* NbO4Y (P-4m2, No. 115), at 12 GPa: DFT (PBEsol) volume 10.6 Å³ per atom [experiment: NbO4Y (C2/c) at ambient pressure: volume 12.22 Å³/atom (diffraction)]